PBE+D3(BJ) predicts that PtHfSe2Te2 (Pm) (-3% (100) biaxial strain) has a volume of 23.8 Å³/atom.
When SnO2 (P42/mnm) is measured, the volume is 11.91 Å³/atom (diffraction). r2SCAN predicts that rutile SnO2 has a volume of 12.1 Å³/atom.
rigid-ion Morse (force field) predicts that Ni2GeO4 (Fd-3m) has a volume of 10.1 Å³/atom.
LDA predicts that GeSiO4 (C2) (+1.6% (001) biaxial strain) has a volume of 15.4 Å³/atom.
r2SCAN gives In3NPAs (P3m1) a volume of 22.9 Å³/atom.
In experiments on unstrained BN (F-43m), the volume is 5.91 Å³/atom (diffraction). rev-vdW-DF2 gives BN (P-6m2) (-3% biaxial strain in the (0001) plane) a volume of 8.3 Å³/atom.
As measured, AuNaTe (P63/mmc) has a volume of 25.54 Å³/atom (diffraction). PBE predicts that AuNaTe (P6_3/mmc) has a volume of 27.7 Å³/atom.
EAM (force field) predicts that W6TaTi (Pmmm) (+1.6% (001) biaxial strain) has a volume of 16.5 Å³/atom.
Measurements on Ir2La (Fd-3m) find a volume of 18.92 Å³/atom (diffraction). PET-OMat-S (machine-learned potential) predicts that Ir2La (Fd-3m) has a volume of 19.3 Å³/atom.
PBEsol+D3(BJ) gives Ga2TeSe (R3m) (at 3 GPa) a volume of 24.5 Å³/atom.
As measured, TiRu (Pm-3m) has a volume of 14.42 Å³/atom (diffraction). PET-OMAD-S (machine-learned potential) gives CsCl-type TiRu a volume of 14.1 Å³/atom.
PET-MAD-S 1.6 (machine-learned potential) gives CsKAgBiBr6 (F-43m) (+2.25% biaxial strain in the (110) plane) a volume of 36.7 Å³/atom.